Formula  Symmetry  Case  observed  Method  Remark  Result
rock-salt ScN  Fm-3m  -1.5% biaxial strain in the (001) plane  unstrained ScN (Fm-3m): volume = 11.46 Å³/atom (diffraction)  PET-MAD-S 1.6 (machine-learned potential)  -  mean atomic volume 11 A^3/atom
Ga1 Sb1  -  -  highest zone-centre phonon = 226 cm⁻¹ (by Raman scattering, on a bulk sample)  DFT (PBE)  without LO-TO splitting  highest Γ-point phonon frequency 213 1/cm
Ca1 O6 V2  Fm-3m  -  Ca1 O6 V2 (C2/m): bulk modulus = 49.1 GPa (powder, high-pressure synchrotron X-ray diffraction)  SevenNet-0 (machine-learned potential)  -  B_0 187 GPa
Mo4 S4 Se1 Te3  Pm  -  -  PBE0@PBE  -  theoretical band gap 1.9 eV
C4 Ge4 Si5 Sn3  P3m1  at 2.5 GPa  -  DFT (r2SCAN)  -  density of electronic states g(E) within roughly 0.4 eV on either side of the Fermi level 0.131 states/eV per atom
2H-Au  -  -  -  DFT (PBEsol)  -  lowest optical phonon frequency at Γ (imaginary shown as negative) 41.33 1/cm
Co1 Ge3 Pt3 Si1  Pm  -  -  MACE-MPA-0 (machine-learned potential)  -  arithmetic mean of the Voigt and Reuss shear moduli 58.08 GPa; E_VRH 155.4 GPa
permingeatite (Cu3SbSe4)  -  +3% biaxial strain in the (001) plane, other dimensions held  -  PET-OMAD-S (machine-learned potential)  -  ΔE vs. the undeformed cell 16.31 meV atom⁻¹; mean in-plane stress (negative in compression) 3.656 GPa
As2 Bi3 Ga1 In4  I-4m2  on the lattice of In4GaAs2Sb3  -  DFT (PBEsol)  doubtful  density of electronic states g(E) within roughly 0.2 eV on either side of the Fermi level 0.080 states/eV per atom
Cd1 Mg1 O4 Zn2  Cm  -  -  DFT (PBEsol)  -  theoretical band gap 0.8 eV
Ag1 Zn3  P-6m2  +2.4% biaxial strain in the (0001) plane  -  DFT (r2SCAN)  -  mean atomic volume 15 A^3/atom
hexagonal CsMgCl3  P63/mmc  +1% biaxial strain in the (0001) plane, other dimensions held  -  DFT (PBE)  -  nearest-neighbor distance averaged over all atoms 2.770 angstrom; shortest Mg–neighbor distance in the first coordination shell 2.521 angstrom; maximum first-shell bond length around magnesium 2.521 angstrom
beta-Li3PO4  Pmn21  -  Li3PO4 (Pnma): optical gap = 8.37 eV (single crystal, 78 K, optical absorption edge at K = 100 cm-1)  DFT (PBEsol)  -  theoretical lowest direct bandgap 5.900 eV
orthorhombic MgGeN2  -  -3% biaxial strain in the (001) plane, other dimensions held  -  r2SCAN+rVV10  -  orientationally averaged effective hole mass (harmonic average) 0.695 m_e
C1 Hf5 N5 Zr1  Cm  -0.8% uniaxial strain along [001]  -  DFT (r2SCAN)  -  maximum first-shell bond length around hafnium 2.318 angstrom; average transverse strain 0.208 %
GaSe  -  sheet  -  PBE+D4  -  electron affinity 3.7 eV
O4 Si1 Sn1  P2  -1% biaxial strain in the (001) plane  -  DFT (PBEsol)  -  length of lattice vector a 5.695 angstrom; unit cell dimension b 4.935 angstrom; c 9.369 angstrom; crystallographic density D_x 3.990 g/cm³; nearest-neighbor distance averaged over all atoms 1.715 angstrom; shortest O–neighbor distance in the first coordination shell 1.609 angstrom
Ba2OI2  Ibam  -  -  DFT (LDA)  doubtful  orientationally averaged effective hole mass (harmonic average) 0.920 m_e
Ga1 In2 P3  P3m1  -  -  SevenNet-l3i5 (machine-learned potential)  -  heat of formation -0.3 eV per atom
O6 Sr2 Ti1 Zr1  Fm-3m  -  -  vdW-DF  -  theoretical lowest direct bandgap 2.358 eV
Al2 As1 In2 Sb3  Imm2  -  -  DFT (r2SCAN)  -  heat of formation 0.0 eV per atom
Ge3 Si1  R3m  -  -  hybrid DFT (HSE06)  -  theoretical lowest direct bandgap 1.097 eV
2H-SiC  -  started as wurtzite  volume = 10.34 Å³/atom (diffraction)  r2SCAN+D4  -  mean atomic volume 10 A^3/atom
C6 Si5 Sn1  P3m1  +1.5% uniaxial strain along [11-20]  -  SevenNet-l3i5 (machine-learned potential)  -  mean atomic volume 12 A^3/atom